First-principles data

Measurements on RbPb2Br5 (I4/mcm) find an optical gap of 3.36 eV (tetragonal (NH4)Pb2Br5 type, powder, 300 K, diffuse reflectance UV-Vis). Calculations on RbPb2Br5 (I4/mcm) with r2SCAN0 yield a calculated least direct gap of 5.02 eV.